At the r2SCAN level, SrAg₃₅ [#187] shows a net moment of 0.00 μB per atom. At the r2SCAN level, Cs2Zr9Ru12Al5As2 [P-4m2] shows a density of 7.44 g/cm³, an energy above competing phases of 57 meV/atom, a cohesive energy of 5.78 eV/atom and a states at Fermi level of 0.66 per eV per atom. According to r2SCAN, the (11-26) surface of LiAl2SbO6 [R3] has a surface energy of 1.79 J/m². According to r2SCAN with spin-orbit coupling, Bi₂Mg₁₆Cd₇Te₂₃ [#1] has a spin splitting at the valence edge in r2SCAN of 11 meV, a linear coefficient of the valence edge's spin splitting in r2SCAN of 0.13 eV Å, a share of Rashba's pattern in the valence edge's spins in r2SCAN of 42 %, a share of the valence edge's spins on one axis in r2SCAN of 95 % and an overall share of the valence edge's spins on one axis in r2SCAN of 86 %. According to band alignment (HSE06, as a correction to r2SCAN+rVV10), the (01-12) magnesium hexafluorostannate surface [#148] (against: CdTe) has a barrier for electrons from CdTe by HSE06 at the most stable face of -0.92 eV, a barrier for holes from CdTe by HSE06 at the most stable face of 6.85 eV and a limiting barrier from CdTe by HSE06 of -0.92 eV. At the a fit to the RPA's screening (on r2SCAN's bands) level, NaAg₃Ge₂O₆ [#182] shows an inverse range of the screening of 1.39 Å⁻¹. According to r2SCAN, Eu₃Pt₂ [#148] has a net moment of 4.26 μB per atom. According to r2SCAN, alpha-eucryptite (LiAlSiO4) [R3] has a volume of 11.2 Å³ per atom. Experiment gives it a volume of 11.38 Å³/atom (diffraction). According to r2SCAN+rVV10, YCdAsSe [#12] has a net moment of 0.00 μB per atom. At the r2SCAN level, the (100) KLi₂VS₄ surface [#121] shows a surface energy of 0.22 J/m². According to r2SCAN, Ag₂HfO₃ [#12] has an energy of formation of -1.93 eV per atom. According to r2SCAN+rVV10, Sr9Bi2Te6 [P-1] has a bulk modulus of 33 GPa. According to PET-OMat corrected by r2SCAN, by classical dynamics, CuCrTi2S6 [Cm] (element: Cu, temperature: 600, vacancies: 0) has a log tracer diffusion coefficient of Cu (or its upper limit) at 600 K in the perfect crystal of -4.79 log₁₀ of cm²/s, a log10 of Cu's ionic conductivity (or its upper limit) at 600 K in the perfect crystal, in dynamics under a potential corrected by DFT of -0.46 S/cm and an activation energy of Cu's diffusion in the perfect crystal, in dynamics under a potential corrected by DFT of 0.16 eV. According to r2SCAN, Y₁₆ZnSi₁₁ [#81] has a shear modulus of 43 GPa and a Young's modulus of 108 GPa. At the r2SCAN level, KSiON [#64] shows a bulk modulus of 53 GPa. At the r2SCAN level, Mg₄Zn₇O₁₁ [#9] shows an energy of formation of -2.09 eV per atom.